{"formula": "ordered Hf0.2Ti0.8N", "sg": "I4/m", "case": "(100) biaxial strain, ε = -3%", "xc": "PET-OMat-S (machine-learned potential)", "strain energy E_s [meV per atom]": 34.58, "average in-plane stress (tensile positive) [GPa]": -19.52}
{"formula": "B1 LiCl", "case": "(110) biaxial strain, ε = +0.8%", "expt.": "unstrained LiCl (Fm-3m): volume = 17.00 Å³/atom (diffraction)", "xc": "PET-OMAD-S (machine-learned potential)", "V/N [A^3/atom]": 16.4}
{"formula": "Pd2AuAg", "sg": "C2/m", "case": "under 5 GPa", "xc": "EAM (force field)", "V/N [A^3/atom]": 15.3}
{"formula": "Ca3BN3", "sg": "P4/mmm", "xc": "optB88-vdW", "remark": "doubtful: it includes the strain energy of another functional's geometry", "enthalpy of formation [eV/atom]": -1.36}